r2SCAN+rVV10 predicts that Pd2Ir2S5 (Pc) has a mean atomic volume of 16.9 Å^3/atom.

r2SCAN+rVV10 predicts that Ni2Sc2Te5 (R-3m) has a magnetic moment per atom of 0.01 μ_B/atom.

r2SCAN meta-GGA predicts that Li2Mn2GaTe5 (P1) has a volumetric mass density of 4.52 g/cm³, a cohesive energy of 3.03 eV per atom and a total DOS at the Fermi energy of 0.33 per eV per atom.

DD-RSH-CAM with spin-orbit coupling predicts that YSiBO5 (C2/c) has a calculated bandgap of 9.31 eV.

r2SCANh predicts that AuGaTe2 (I-42m) has a magnetic moment per atom of 0.00 μ_B/atom.

r2SCAN meta-GGA predicts that the (100) surface of orthorhombic LaYO3 (Pnma) has an IP of 5.38 eV.

r2SCAN+rVV10 predicts that InGaSe2 (R3m) has a magnetic moment per atom of 0.00 μ_B/atom.

r2SCAN+rVV10 gives IrMo3Te5 (P-1) (spin-unpolarized) a volumetric mass density of 7.50 g/cm³ and a cohesive energy of 4.50 eV per atom.

r2SCAN meta-GGA gives Cu2WO6 (P-1) a calculated direct band gap of 0.19 eV.

r2SCAN meta-GGA gives MnHfN2 (P6_3mc) a formation energy from the elements of -1.33 eV per atom.

r2SCAN meta-GGA predicts that GaTi3N4 (R-3m) has a magnetic moment per atom of 0.00 μ_B/atom.

r2SCAN meta-GGA gives a TiCr3Al2(01-12) slab (P-3m1) an electron work function of 4.64 eV.

r2SCAN meta-GGA predicts that Y6O8(O2) (C2/m) has a volumetric mass density of 5.04 g/cm³, an energy relative to competing phases of 91 meV/atom and a cohesive energy of 6.86 eV per atom.

r2SCAN meta-GGA gives a Fe3Ni(30-31) slab (P6_3/mmc) (remark: perhaps lowered by a distortion) a γ_surf of 1.91 J/m².

r2SCAN+rVV10 predicts that a LiMo4Co5Ge5(231) slab (I-4) (spin-unpolarized) (remark: may be polar) has a γ_surf of 2.66 J/m².

BEEF-vdW predicts that ZnGa2SiS6 (Fdd2) (compare: mixture) has a DFT formation energy E_form (BEEF-vdW) of -0.712 eV per atom, a σ(ΔEf) over the BEEF-vdW ensemble of 0.061 eV per atom, a spread in the energy relative to the mixture of competing phases of 9 meV/atom and a proportion of ensemble members predicting it to be more stable than the competing-phase mixture of 0.00 %.

r2SCAN+U+rVV10 predicts that FeWO4Cl (P4/nmm) has a resultant moment per magnetic site with spin orientations relaxed of 0.00 Bohr magnetons.

r2SCAN meta-GGA gives antiperovskite Lu3AlC (Pm-3m) a mean atomic volume of 21.0 Å^3/atom.

r2SCAN meta-GGA predicts that Ag2RhF6 (P42/mnm) has a magnetic moment per atom of 0.11 μ_B/atom.

the RPA on formation and cohesion (on r2SCAN's orbitals) predicts that Be2B2O5 (C2) has a formation energy in the random phase approximation of -2.75 eV per atom and a cohesive energy in the random-phase approximation of 6.06 eV per atom.

r2SCAN+U predicts that FeTaO4 (I4_1md) has a formation energy from the elements of -2.57 eV per atom.

r2SCAN+rVV10 predicts that WS2 (P-62c) has a formation energy from the elements of -0.90 eV per atom. Measurements on WS2 (P63/mmc) find a formation enthalpy of -259.4 kJ/mol (thermochemical tables).

r2SCAN meta-GGA predicts that an orthorhombic CrB(131) slab has a γ_surf of 3.24 J/m².

r2SCAN meta-GGA predicts that B5C36N5 (P3m1) has a mean atomic volume of 9.2 Å^3/atom.